Task: estimate the r2SCAN meta-GGA result for a neutral Pb-on-S antisite (next to 3 Pb) in Pb6Zn2S3Se5 (space group Pm) (32-atom cell).
Answer: mean outward relaxation of the nearest neighbours around the defect 0.138 angstrom and maximum host-atom displacement 0.249 angstrom

Task: estimate the PET-MAD-S 1.6+D3(BJ) (machine-learned potential) result for a sheet of WMo2S6 (space group Cm) (1 layer).
Answer: formation energy from the elements -0.96 eV/atom

In experiments on TaS2 (P63/mmc), the work function is 5.6 eV.
Q: What does PBE+D3(BJ) give for an ultrathin sheet of 2H-TaS2 (5-layer stack)?
A: The E_vac − EF is 5.93 eV.

Q: What does vdW-DF-C09 give for the WTiO5(100) surface (space group Pmn21, no. 31) (7.6 Å thick)?
A: The computed band gap Eg is 2.10 eV.

Task: estimate the DFT (PBEsol) result for bromine replacing selenium in Te2Se (space group C2, no. 5) (sublattice concentration 1/8).
Answer: substitution energy E_sub 0.01 eV

When SnO2 (P42/mnm) is measured, the electron affinity is 4.8 eV.
Q: What does HSEsol give for the rutile SnO2(100) surface (11.9 Å thick)?
A: The CBM depth below vacuum is 6.36 eV.

Task: estimate the DFT (PBEsol) result for a (111) film of Nb (about 8 Å thick).
Answer: a 4.620 angstrom, average nearest-neighbor distance 2.673 angstrom and distance between the outermost atomic planes 6.909 angstrom

Q: What does DFT (PBE) give for zinc-blende SiGe (space group F-43m)?
A: The bulk modulus B is 76 GPa.

Q: What does DFT (PBEsol) give for the wurtzite ZnS(10-10) surface (space group P63mc, no. 186) (13.1 Å thick)?
A: The surface energy per unit area is 0.47 J/m^2.

Q: What does DFT (PBEsol) give for a neutral tin-on-mercury antisite defect in SnHgCdS4 (space group I-4, no. 82) (35-atom supercell, elemental reference states)?
A: The formation energy is 0.41 eV.

Task: estimate the HSE06 hybrid DFT result for the neutral oxygen vacancy (4-fold site) in TiZrHf2O8 (space group P-42m, no. 111) (24-atom supercell).
Answer: computed widest band gap in the vicinity of the Fermi level 2.951 eV and computed energy of the lowest unoccupied state relative to the highest occupied state 1.955 eV

Task: estimate the HSE06 hybrid DFT result for iodine replacing selenium (site 1 of 3) in GaIn3TeSe3 (space group P3m1, no. 156) (sublattice concentration 1/12).
Answer: computed widest band gap in the vicinity of the Fermi level 0.775 eV and computed energy of the lowest unoccupied state relative to the highest occupied state 0.000 eV

Task: estimate the r2SCAN meta-GGA result for the neutral nitrogen vacancy (next to 2 Ga, 1 Sc and 1 Y) in AlYGaScN4 (space group Pm, no. 6) (32-atom supercell).
Answer: total spin magnetic moment of the cell 1 μB and largest local magnetic moment (spin contribution) 0.069 μB

When GaP0.5As0.5 (alloy, F-43m) is measured, the smallest direct gap is 2.04 eV (polycrystal, 1e+17 carriers per cm³, 300 K, electroreflectance).
Q: What does DFT-LDA give for the CuPt-ordered Ga2PAs(11-20) surface (space group R3m, no. 160) (9.7 Å thick)?
A: The computed Eg^dir is 1.028 eV.

Task: estimate the vdW-DF-cx result for the ZnBe3S2Te2(11-20) surface (space group R3m, no. 160) (3.8 Å thick) (remark: doubtful: it includes the strain energy of another functional's geometry).
Answer: surface energy per unit area 0.54 J/m^2

Q: What does DFT (PBEsol) give for the neutral iron vacancy in α′-FeCo (Co-rich environment, 32 atoms per supercell)?
A: The formation energy is 1.67 eV.